Relaxed structures from a DFT study of Sr on Pb's site in PbS (Fm-3m)

They can include metastable forms and reference structures, such as a clean host or a free molecule. Learned potentials proposed many of the starting structures, and made any amorphous part.

A periodic cell (Pb26S27Sr), relaxed in r2SCAN+rVV10:
54
Lattice="8.9129 0 -8.9129 0 8.9129 -8.9129 8.9129 8.9129 0" pbc="T T T"
S 11.879 11.887 -14.862
Pb 14.851 11.887 -14.858
S 14.851 14.849 -14.855
S 8.904 8.908 -14.845
Pb 11.89 8.913 -14.842
Pb 8.913 2.98 -11.884
S 8.913 5.931 -11.879
Pb 11.879 5.943 -11.885
S 5.938 8.914 -11.894
Pb 8.902 8.911 -11.876
S 11.901 8.913 -11.903
S 8.913 11.895 -11.883
Pb 11.884 11.883 -11.888
S 14.856 11.889 -11.887
S 11.888 14.851 -11.887
Pb 14.848 14.852 -11.89
Pb 5.939 2.982 -8.911
S 8.911 2.977 -8.914
Pb 11.878 2.979 -8.919
S 5.946 5.935 -8.915
Pb 8.904 5.934 -8.917
S 11.881 5.93 -8.915
Pb 14.842 5.936 -8.915
S 2.974 8.911 -8.933
Pb 5.947 8.914 -8.925
S 8.914 8.913 -8.913
Pb 11.88 8.915 -8.904
S 14.844 8.917 -8.905
Sr 17.822 8.912 -8.913
S 5.94 11.899 -8.917
Pb 8.908 11.893 -8.912
S 11.876 11.895 -8.917
S 8.912 14.849 -8.915
Pb 11.877 14.847 -8.918
S 5.937 2.978 -5.941
Pb 8.906 2.976 -5.94
S 2.973 5.938 -5.944
Pb 5.938 5.943 -5.946
S 8.914 5.926 -5.945
Pb 11.879 5.94 -5.949
S 5.923 8.914 -5.93
Pb 8.918 8.913 -5.948
S 11.889 8.913 -5.942
Pb 14.844 8.915 -5.936
S 8.911 11.893 -5.947
Pb 11.877 11.886 -5.945
Pb 8.907 14.846 -5.947
Pb 2.974 0.001 -2.977
S 2.971 2.976 -2.978
Pb 5.941 2.977 -2.974
S 5.945 5.941 -2.969
Pb 8.91 5.932 -2.977
Pb 5.932 8.916 -2.984
S 8.931 8.915 -2.978

A periodic cell (Pb26S27Sr, charge +2), relaxed in r2SCAN+rVV10 with forces of up to 0.13 eV/Å left:
54
Lattice="8.9129 0 -8.9129 0 8.9129 -8.9129 8.9129 8.9129 0" pbc="T T T"
S 8.192 8.915 -15.605
S 11.852 11.88 -14.853
Pb 11.858 8.913 -14.805
Pb 14.796 11.966 -14.798
S 14.794 14.851 -14.799
Pb 17.818 11.953 -11.955
S 8.907 5.954 -11.916
Pb 8.953 8.915 -11.916
S 11.885 8.913 -11.887
Pb 14.797 8.913 -11.864
S 8.909 11.878 -11.912
Pb 11.879 11.923 -11.882
S 14.852 11.873 -11.85
S 11.878 14.878 -11.882
Pb 5.937 11.939 -11.821
Pb 14.848 14.798 -11.824
S 5.959 8.909 -11.632
S 9.171 8.914 -9.179
S 8.966 2.976 -8.968
Pb 8.961 5.857 -8.97
Pb 11.911 8.913 -8.96
Pb 8.962 11.97 -8.968
S 8.965 14.85 -8.968
Pb 6.012 3.012 -8.854
S 5.987 5.886 -8.862
S 11.909 5.947 -8.911
S 3.225 8.909 -8.87
Pb 3.038 11.949 -8.91
S 5.988 11.947 -8.86
S 11.911 11.875 -8.909
Pb 6.006 14.811 -8.857
Pb 11.945 14.786 -8.91
Pb 6.003 8.916 -8.845
S 15.602 8.911 -8.196
Pb 8.851 3.015 -6.013
S 8.859 5.881 -5.992
Pb 8.834 8.912 -6.01
S 11.623 8.918 -5.955
S 8.861 11.942 -5.993
Pb 8.845 14.812 -6.02
S 5.883 2.976 -5.883
Pb 5.878 5.86 -5.886
Pb 11.817 5.888 -5.942
S 2.933 5.954 -5.941
Pb 11.817 11.942 -5.941
S 5.683 8.914 -5.691
Pb 14.487 8.912 -5.582
S 8.871 8.918 -3.229
S 2.967 2.949 -2.968
Pb 2.966 5.903 -2.971
Pb 8.903 5.877 -3.042
Pb 11.897 8.914 -2.992
S 5.938 5.948 -2.941
Sr 9.319 8.913 -0.409

A periodic cell (Pb63S64Sr), relaxed in r2SCAN+rVV10:
128
Lattice="-11.8838 0 11.8838 0 11.8838 11.8838 -11.8838 11.8838 0" pbc="T T T"
Sr 0.001 -0.001 0
Pb -2.976 2.981 0.003
Pb -5.943 5.942 0
Pb -2.983 0 2.983
Pb -5.944 2.971 2.971
S -2.973 2.971 2.974
Pb -0.003 2.981 2.977
S -5.944 5.942 2.971
Pb -2.972 5.943 2.971
S -8.915 8.911 2.971
Pb -5.942 8.915 2.972
S -11.89 11.883 2.971
Pb -8.905 11.883 2.981
Pb -5.943 0 5.943
Pb -8.914 2.97 5.942
S -5.942 2.971 5.943
Pb -11.885 5.942 5.942
S -8.914 5.942 5.942
Pb -5.943 5.944 5.942
S -2.972 5.942 5.943
Pb -0.001 5.941 5.943
Pb -14.855 8.913 5.944
S -11.885 8.909 5.944
Pb -8.914 8.915 5.944
S -5.943 8.914 5.942
Pb -2.973 8.914 5.94
S -14.857 11.884 5.949
S -8.909 11.884 5.945
Pb -5.943 11.884 5.943
Pb -14.855 14.855 5.945
S -11.884 14.857 5.945
Pb -8.913 14.853 5.945
Pb -11.883 11.884 5.954
Pb -8.904 0 8.904
Pb -11.882 2.98 8.91
S -8.912 2.97 8.913
Pb -5.941 2.971 8.914
Pb -14.854 5.944 8.915
S -11.884 5.945 8.914
Pb -8.915 5.942 8.915
S -5.942 5.942 8.913
Pb -17.826 8.914 8.914
S -14.856 8.915 8.913
Pb -11.883 8.914 8.916
S -8.913 8.912 8.913
Pb -5.945 8.915 8.913
S -2.972 8.911 8.913
S -17.82 11.884 8.912
Pb -14.855 11.884 8.915
S -11.883 11.884 8.918
Pb -8.916 11.884 8.916
S -5.944 11.884 8.909
Pb -2.98 11.884 8.905
S -14.856 14.853 8.914
Pb -11.884 14.853 8.916
S -8.913 14.856 8.914
Pb -5.944 14.853 8.914
Pb -14.854 17.823 8.914
S -11.884 17.822 8.915
Pb -8.915 17.826 8.915
Pb -11.883 20.787 8.91
S -11.885 2.97 11.886
Pb -8.91 2.981 11.883
S -14.856 5.945 11.885
Pb -11.885 5.947 11.884
S -8.915 5.945 11.884
Pb -5.943 5.942 11.884
S -17.825 8.909 11.884
Pb -14.853 8.914 11.886
S -11.885 8.912 11.884
Pb -8.917 8.914 11.883
S -5.945 8.91 11.884
S -20.799 11.884 11.878
Pb -17.817 11.884 11.886
S -14.852 11.884 11.885
Pb -11.884 11.884 11.885
S -8.917 11.883 11.884
Pb -5.954 11.884 11.884
S -2.97 11.884 11.891
S -17.825 14.858 11.885
Pb -14.853 14.853 11.886
S -11.884 14.856 11.885
Pb -8.916 14.853 11.884
S -5.944 14.858 11.885
S -14.855 17.822 11.885
Pb -11.885 17.821 11.885
S -8.915 17.823 11.884
Pb -14.861 20.787 11.886
S -11.885 20.797 11.884
Pb -8.911 20.787 11.882
S -11.886 5.944 14.855
Pb -8.915 5.945 14.854
S -14.857 8.913 14.856
Pb -11.886 8.914 14.852
S -8.914 8.915 14.855
Pb -5.945 8.913 14.855
S -17.824 11.884 14.861
Pb -14.854 11.884 14.854
S -11.885 11.883 14.852
Pb -8.915 11.883 14.855
S -5.949 11.884 14.858
S -20.798 14.856 14.856
Pb -17.825 14.853 14.856
S -14.856 14.855 14.857
Pb -11.886 14.853 14.853
S -8.914 14.852 14.856
S -17.827 17.826 14.855
Pb -14.855 17.825 14.854
S -11.886 17.822 14.855
Pb -8.916 17.823 14.854
S -14.858 20.797 14.857
Pb -11.887 20.786 14.859
S -11.885 8.909 17.825
Pb -8.914 8.913 17.825
S -14.86 11.884 17.824
Pb -11.885 11.884 17.817
S -8.911 11.883 17.821
S -17.826 14.854 17.827
Pb -14.855 14.853 17.825
S -11.885 14.858 17.825
S -20.798 17.825 17.826
Pb -17.827 17.824 17.826
S -14.856 17.826 17.827
S -17.827 20.797 17.826
S -11.877 11.883 20.799
S -14.855 14.857 20.798
S -17.826 17.826 20.797
S -20.797 20.797 20.796

A periodic cell (Pb26S27Sr), relaxed in HSE06:
54
Lattice="8.9129 0 -8.9129 0 8.9129 -8.9129 8.9129 8.9129 0" pbc="T T T"
S 11.879 11.887 -14.862
Pb 14.851 11.887 -14.858
S 14.851 14.849 -14.855
S 8.904 8.908 -14.845
Pb 11.89 8.913 -14.842
Pb 8.913 2.98 -11.884
S 8.913 5.931 -11.879
Pb 11.879 5.943 -11.885
S 5.938 8.914 -11.894
Pb 8.902 8.911 -11.876
S 11.901 8.913 -11.903
S 8.913 11.895 -11.883
Pb 11.884 11.883 -11.888
S 14.856 11.889 -11.887
S 11.888 14.851 -11.887
Pb 14.848 14.852 -11.89
Pb 5.939 2.982 -8.911
S 8.911 2.977 -8.914
Pb 11.878 2.979 -8.919
S 5.946 5.935 -8.915
Pb 8.904 5.934 -8.917
S 11.881 5.93 -8.915
Pb 14.842 5.936 -8.915
S 2.974 8.911 -8.933
Pb 5.947 8.914 -8.925
S 8.914 8.913 -8.913
Pb 11.88 8.915 -8.904
S 14.844 8.917 -8.905
Sr 17.822 8.912 -8.913
S 5.94 11.899 -8.917
Pb 8.908 11.893 -8.912
S 11.876 11.895 -8.917
S 8.912 14.849 -8.915
Pb 11.877 14.847 -8.918
S 5.937 2.978 -5.941
Pb 8.906 2.976 -5.94
S 2.973 5.938 -5.944
Pb 5.938 5.943 -5.946
S 8.914 5.926 -5.945
Pb 11.879 5.94 -5.949
S 5.923 8.914 -5.93
Pb 8.918 8.913 -5.948
S 11.889 8.913 -5.942
Pb 14.844 8.915 -5.936
S 8.911 11.893 -5.947
Pb 11.877 11.886 -5.945
Pb 8.907 14.846 -5.947
Pb 2.974 0.001 -2.977
S 2.971 2.976 -2.978
Pb 5.941 2.977 -2.974
S 5.945 5.941 -2.969
Pb 8.91 5.932 -2.977
Pb 5.932 8.916 -2.984
S 8.931 8.915 -2.978

A periodic cell (Pb26S27Sr, charge +2), relaxed in HSE06:
54
Lattice="8.9129 0 -8.9129 0 8.9129 -8.9129 8.9129 8.9129 0" pbc="T T T"
Pb 11.949 11.951 -17.821
S 8.185 8.915 -15.61
S 11.844 11.892 -14.85
Pb 11.909 8.913 -14.799
Pb 14.788 11.965 -14.791
S 14.795 14.847 -14.797
Pb 17.817 11.953 -11.955
S 8.907 5.941 -11.92
Pb 8.96 8.913 -11.867
S 11.882 8.914 -11.882
Pb 14.791 8.913 -11.917
S 8.91 11.889 -11.918
Pb 11.877 11.925 -11.882
S 11.879 14.883 -11.883
Pb 5.936 5.887 -11.822
Pb 5.938 11.938 -11.821
S 14.85 11.886 -11.841
S 5.937 8.909 -11.645
S 9.149 8.913 -9.154
S 8.964 2.991 -8.968
Pb 8.967 5.863 -8.979
Pb 11.861 8.913 -8.967
Pb 8.971 11.964 -8.975
S 8.966 14.836 -8.966
S 5.986 5.882 -8.866
S 11.915 5.937 -8.911
S 3.214 8.909 -8.884
Pb 5.965 8.913 -8.88
S 5.984 11.95 -8.864
S 11.918 11.885 -8.909
Pb 11.947 14.786 -8.91
Pb 6.021 3.033 -8.844
Pb 6.014 14.792 -8.849
S 15.606 8.912 -8.191
Pb 8.843 3.035 -6.021
S 8.863 5.878 -5.988
Pb 8.871 8.913 -5.97
S 8.865 11.944 -5.989
Pb 8.838 14.793 -6.028
S 5.883 2.98 -5.884
S 2.927 5.941 -5.939
Pb 5.872 5.862 -5.882
Pb 11.816 5.889 -5.944
S 11.636 8.918 -5.936
Pb 11.816 11.939 -5.942
S 5.711 8.914 -5.718
Pb 14.503 8.913 -5.599
S 8.886 8.918 -3.217
S 2.967 2.943 -2.969
Pb 2.963 5.902 -2.969
Pb 8.902 5.876 -3.042
Pb 11.905 8.913 -3.002
S 5.936 5.936 -2.933
Sr 9.304 8.913 -0.394

A periodic cell (Pb26S27Sr), relaxed in DD-RSH-CAM:
54
Lattice="8.9129 0 -8.9129 0 8.9129 -8.9129 8.9129 8.9129 0" pbc="T T T"
S 8.898 8.909 -14.874
S 11.881 11.886 -14.857
Pb 14.847 11.884 -14.855
S 14.854 14.85 -14.852
Pb 8.913 2.975 -11.882
S 8.917 5.933 -11.881
S 5.946 8.915 -11.885
Pb 8.904 8.912 -11.891
S 11.902 8.914 -11.906
S 8.913 11.895 -11.883
Pb 11.883 11.886 -11.888
S 14.853 11.887 -11.886
S 11.888 14.848 -11.888
Pb 8.912 14.85 -11.883
Pb 14.847 14.852 -11.889
Pb 5.941 2.977 -8.914
S 8.908 2.957 -8.916
Pb 11.876 2.972 -8.917
S 5.945 5.935 -8.911
Pb 8.903 5.928 -8.919
S 11.883 5.932 -8.917
S 2.954 8.911 -8.927
Pb 5.93 8.913 -8.922
S 8.906 8.913 -8.912
Pb 11.886 8.917 -8.907
S 14.869 8.918 -8.904
S 5.944 11.896 -8.913
Pb 8.911 11.899 -8.914
S 11.879 11.893 -8.918
S 8.916 14.868 -8.909
Pb 11.873 14.853 -8.921
Pb 2.968 2.978 -5.943
S 5.939 2.977 -5.944
Pb 8.909 2.975 -5.945
S 2.968 5.939 -5.945
Pb 5.931 5.944 -5.944
S 8.909 5.931 -5.944
Pb 11.879 5.936 -5.944
Pb 2.977 8.913 -5.935
S 5.93 8.913 -5.931
Pb 8.919 8.913 -5.938
S 11.883 8.912 -5.949
Pb 14.849 8.914 -5.94
S 8.909 11.89 -5.948
Pb 8.907 14.851 -5.949
S 2.973 2.978 -2.977
Pb 5.938 2.978 -2.974
Pb 2.969 5.942 -2.98
S 5.944 5.94 -2.973
Pb 5.931 8.914 -2.983
S 8.921 8.915 -2.957
Pb 11.879 8.912 -2.969
Pb 5.941 5.939 -0.004
Sr 8.914 8.912 -0.003

A periodic cell (Pb26S27Sr, charge +2), relaxed in DD-RSH-CAM:
54
Lattice="8.9129 0 -8.9129 0 8.9129 -8.9129 8.9129 8.9129 0" pbc="T T T"
Pb 11.947 11.948 -17.82
S 8.187 8.915 -15.614
Pb 11.894 8.913 -14.796
S 11.844 11.892 -14.85
Pb 14.79 11.96 -14.793
S 14.796 14.847 -14.799
Pb 17.817 11.951 -11.954
S 8.907 5.941 -11.921
Pb 8.962 8.913 -11.877
S 11.882 8.914 -11.882
Pb 14.788 8.913 -11.903
S 8.91 11.89 -11.918
Pb 11.877 11.925 -11.882
S 11.879 14.886 -11.883
Pb 5.937 5.889 -11.821
Pb 5.939 11.935 -11.821
S 14.85 11.885 -11.84
S 5.94 8.909 -11.638
S 9.154 8.913 -9.159
S 8.963 2.985 -8.967
Pb 8.966 5.868 -8.977
Pb 11.871 8.913 -8.969
Pb 8.969 11.958 -8.973
S 8.965 14.842 -8.965
Pb 3.033 5.875 -8.909
S 5.985 5.879 -8.867
S 11.915 5.937 -8.911
S 3.216 8.909 -8.881
Pb 5.979 8.913 -8.868
S 11.918 11.885 -8.909
S 5.983 11.953 -8.866
Pb 6.012 14.803 -8.852
Pb 6.02 3.022 -8.846
S 15.61 8.912 -8.194
Pb 8.845 3.023 -6.019
S 8.865 5.875 -5.987
Pb 8.858 8.913 -5.983
S 8.867 11.947 -5.988
Pb 8.839 14.804 -6.027
S 5.885 2.98 -5.885
S 2.925 5.942 -5.938
Pb 5.873 5.867 -5.884
Pb 11.816 5.891 -5.945
S 11.628 8.918 -5.939
Pb 11.816 11.937 -5.943
S 5.705 8.914 -5.713
Pb 14.503 8.913 -5.599
S 8.883 8.918 -3.219
S 2.967 2.941 -2.969
Pb 2.963 5.902 -2.969
Pb 8.902 5.879 -3.041
Pb 11.905 8.913 -3.002
S 5.936 5.936 -2.933
Sr 9.308 8.913 -0.399
